DFT results

evGW0@PBEsol predicts that Al2CO [R-3m] has a calculated energy gap of 2.02 eV. DFT-r2SCAN gives HgSe3Te2Zn4 [#44] (remark: without LO-TO splitting) an ω_max(Γ) of 216 1/cm. DFT-HSE06 predicts that tetragonal zirconia has a calculated energy gap of 5.66 eV. Experiment gives it a band gap of 5.8 eV (tetragonal). rev-vdW-DF2 predicts that N2Se3O [Cc] (remark: doubtful) has a conduction-band effective mass of 2.77 m_0. HSE12s+SOC predicts that C4GeMoW2 [#156] has a D(E) averaged from about 0.2 eV below to about 0.2 eV above E_F of 0.364 states/eV per atom. DFT-r2SCAN gives thortveitite-type scandium pyrogermanate [#12] (biaxial ε_∥ = +1.5%, (100) plane) a cell volume per atom of 12.7 Å³/atom. PET-OMat-S (machine-learned potential) gives GeSiTi [#65] an enthalpy of formation of -0.29 eV/atom. PET-OMAD-S (machine-learned potential) predicts that Ba3V2O8 [R-3m] has a cell volume per atom of 15.6 Å³/atom. Experiment gives it a volume of 15.70 Å³/atom (diffraction).